Simulation summary

## GeSi4C (space group P3m1, no. 156), Bi_Ge, 1/4 substitution
RPBE results
density of states within about 0.4 eV of the Fermi energy: 0.177 states/eV per atom

## melilite-type Ba2ZnGe2O7, v_Ba^0, 24-atom supercell
r²SCAN results
average outward movement of the atoms coordinating the defect site: 0.216 Å
greatest distance moved by any host atom: 0.419 Å

## cubic zirconium oxysulfide
GGA-PBE results
atomic volume: 16 Å³ per atom
measured: volume = 15.40 Å³/atom (diffraction)

## Ta (space group Im-3m), Mo substituting for Ta, 1 in 32
GGA-PBE results
a: 3.315 Å
average distance from the dopant site to its 8 nearest neighbors: 2.819 Å
volumetric strain based on volume per atom: -0.465 %

## ScAu3 (space group P63/mmc, no. 194), Au_Sc^0, 24-atom supercell
r²SCAN results
average outward movement of the atoms coordinating the defect site: 0.017 Å
greatest distance moved by any host atom: 0.062 Å

## AgCuS (silver copper sulfide) (space group Cmcm, no. 63), Ni_Cu, 1/8 substitution
GGA-PBE results
a: 3.877 Å
unit cell dimension b: 6.866 Å
lattice parameter c: 8.586 Å
average distance from the dopant site to its 3 nearest neighbors: 2.215 Å
volumetric strain based on volume per atom: -0.667 %

## rock-salt AlAs (space group Fm-3m), neutral As vacancy, 54-atom cell, Al-rich
optB88-vdW results
remark: doubtful: it includes the strain energy of another functional's geometry
energy of formation: 0.5 eV

## HfSnGe4Si2O16 (space group Cm)
GGA-PBEsol results
calculated Eg: 2.1 eV

## CaGaN (space group P4/nmm, no. 129), Mg_Ca, 1/8 substitution
GGA-PBE results
remark: doubtful
density of states within about 0.4 eV of the Fermi energy: 0.162 states/eV per atom

## PtNiCu2 (010) surface (space group Cm, no. 8), slab thickness = 6.6 Å
BLYP results
electron work function: 4.1 eV

## ordered Sn0.5Ge0.5O2 (space group Pmn21, no. 31), Si_Sn, 1/4 substitution
GGA-PBEsol results
remark: doubtful
energy of substitution: -2.8 eV

## 4H-silver
r²SCAN results
a: 2.906 Å
lattice parameter c: 9.483 Å
calculated density: 10.33 g cm⁻³
average nearest-neighbor distance ⟨dNN⟩: 2.905 Å
minimum atomic pair distance r_min: 2.905 Å
measured: a = 2.886, c = 10 Å (diffraction); Ag (phase not stated): density = 10.5 g/cm³ (293 K, cubic)